Simulation summary

HSE06@PBE run on CdGeI₄ [No. 6], two-dimensional structure, 3 layers finished: calculated band gap = 2.59 eV
SevenNet-l3i5 (machine-learned potential) run on InGaAl2O6 [R3] finished: formation energy = -2.31 eV/atom
SevenNet-0 (machine-learned potential) run on CdHgZn3S5 [R3m], (11-20) surface, 5.9 Å film finished: surface energy = 0.33 J/m2
PBE+D3(BJ) run on CdAsTe₃ [No. 12] finished: formation energy = 0.01 eV/atom
DFT (PBEsol) run on In2AlN2P [P3m1], Se substituting for P (next to 3 Al and 1 In), 1 in 6 finished: lattice constant a = 3.611 Å, lattice constant c = 17.96 Å, mean distance from the doped site to its 4 nearest neighbours = 2.508 Å, change in volume per atom = 1.192 %
WC run on zinc-blende GaAs [F-43m], (110) surface, 4.0 Å film finished: calculated band gap = 1.61 eV [experiment: bulk GaAs (zincblende, F-43m): band gap 1.42 eV (300 K, modulated photoreflectance)]
r2SCAN meta-GGA run on NbAlN₂(112̄0) surface [No. 166], 5.8 Å film finished: surface energy = 2.92 J/m2
DFT (PBEsol) run on cubic strontium chloride(110) surface, 7.3 Å film finished: electron affinity = 1.55 eV
DFT (PBE) run on TiNbCN [R3m], Mn substituting for Ti, 1 in 7 finished: substitution energy = 3.21 eV
LAK run on Ta₄Zr₃C₇ [No. 12], P at the C position (next to 6 Ta), 4.76% P finished: density of states within about 0.4 eV of the Fermi level = 0.268 states/eV per atom
HSE06 hybrid DFT run on beta-Ge3N4 [P63/m], (0001) surface, 6.2 Å film finished: ionization potential = 7.05 eV
DFT (PBEsol) run on MnCdS₂(100) surface [No. 31], 6.1 Å film finished: calculated band gap = 0.63 eV [experiment: bulk Mn0.5Cd0.5S (alloy): optical gap 2.24 eV (powder, direct-gap plot, (αhν)^2, diffuse reflectance Tauc plot)]
r2SCAN meta-GGA run on Sc₂O₃ (scandium oxide) [No. 167] finished: volume = 11.7 Å³/atom [experiment: Sc2O3 (Ia-3): volume 11.89 Å³/atom (296 K, diffraction)]
PBE+SOC run on Zr₂CN [No. 166] finished: density of states within about 0.4 eV of the Fermi level = 0.254 states/eV per atom
DFT (PBE) run on HfPtSi [F-43m] finished: formation energy = -1.02 eV/atom
DFT (PBE) run on CoTiSi [No. 157], neutral Co vacancy, 27-atom cell, from the pure elements finished: formation energy = 2.45 eV